Computed values

We ran r²SCAN+U on CoTi2O4 (C2/m, No. 12) and found that its total magnetic moment per atom is 0.14 μB/atom.
When Al2(CN2)3 (Cmmm, No. 65) is calculated with DFT (PBE), the total magnetic moment per atom is 0.00 μB/atom.
We ran r²SCAN+U on KMnF4 (C2/c, No. 15) (remark: the magnetic order is undecided) and found that its total magnetic moment per atom is 0.67 μB/atom.
We ran r2SCAN meta-GGA on CuMg3O4 (I4/mcm) and found that its total magnetic moment per atom is 0.00 μB/atom.
We ran r2SCAN meta-GGA on Li6SiS4I2 (P1) and found that its total magnetic moment per atom is 0.00 μB/atom.
When Tl2BiF5 (P21/m, No. 11) is calculated with r2SCAN meta-GGA, the total magnetic moment per atom is 0.00 μB/atom.
When Cs2Co2O5 (Cmcm, No. 63) is calculated with r²SCAN+U, the total magnetic moment per atom is 0.00 μB/atom.
We ran r2SCAN meta-GGA on Zn2Al2TaN5 (Cmc21) and found that its total magnetic moment per atom is 0.00 μB/atom.
We ran r²SCAN+U+rVV10 on Cs2MnF5 (C2, No. 5) (remark: the magnetic order is undecided) and found that its total magnetic moment per atom is 0.50 μB/atom.
We ran r2SCAN meta-GGA on MnVO4 (P21/c, No. 14) and found that its total magnetic moment per atom is 0.67 μB/atom.
When Pa2O5 (Pbam, No. 55) is calculated with r2SCAN meta-GGA, the total magnetic moment per atom is 0.00 μB/atom.
We ran r²SCAN+rVV10 on (H3O)Mg(SO3F)3 (R3, No. 146) and found that its total magnetic moment per atom is 0.00 μB/atom.
We ran r2SCAN meta-GGA on CaB2O4 (Pna21, No. 33) and found that its total magnetic moment per atom is 0.00 μB/atom.
When La2FeReN5 (P4/mmm, No. 123) is calculated with r2SCAN meta-GGA, the total magnetic moment per atom is 0.24 μB/atom.
When GdNi2B2C (I4/mmm) is measured, the saturation moment per atom is 1.2 μB (single crystal, in a saturating field, 1.5 K, extraction magnetometry). When GdNi2B2C (I4/mmm, No. 139) is calculated with r2SCAN meta-GGA, the total magnetic moment per atom is 1.21 μB/atom.
When CaNbO3 (P-1, No. 2) is calculated with r2SCAN meta-GGA, the total magnetic moment per atom is 0.00 μB/atom.
We ran r²SCAN+rVV10 on CsFeSeS (C2/m, No. 12) and found that its total magnetic moment per atom is 0.00 μB/atom.
We ran r²SCAN+U on AgFe2F7 (Cmc21, No. 36) and found that its total magnetic moment per atom is 0.00 μB/atom.
When YbLuMgSi2 (Cmmm, No. 65) is calculated with r2SCAN meta-GGA (remark: the magnetic order is undecided), the total magnetic moment per atom is 0.00 μB/atom.
We ran r2SCAN meta-GGA on NaLi3Pt2Bi2 (Pmm2, No. 25) and found that its total magnetic moment per atom is 0.00 μB/atom.
We ran DFT (PBE) on RbCr2O4 (C2/m, No. 12) and found that its total magnetic moment per atom is 0.71 μB/atom.
We ran DFT (PBE) on Ta4BeSi (P4/nbm, No. 125) and found that its total magnetic moment per atom is 0.00 μB/atom.
When LiBC4N4 (P-43m, No. 215) is calculated with DFT (PBE), the total magnetic moment per atom is 0.00 μB/atom.
We ran DFT (PBE) on ScNiGa (Pnma, No. 62) and found that its total magnetic moment per atom is 0.00 μB/atom.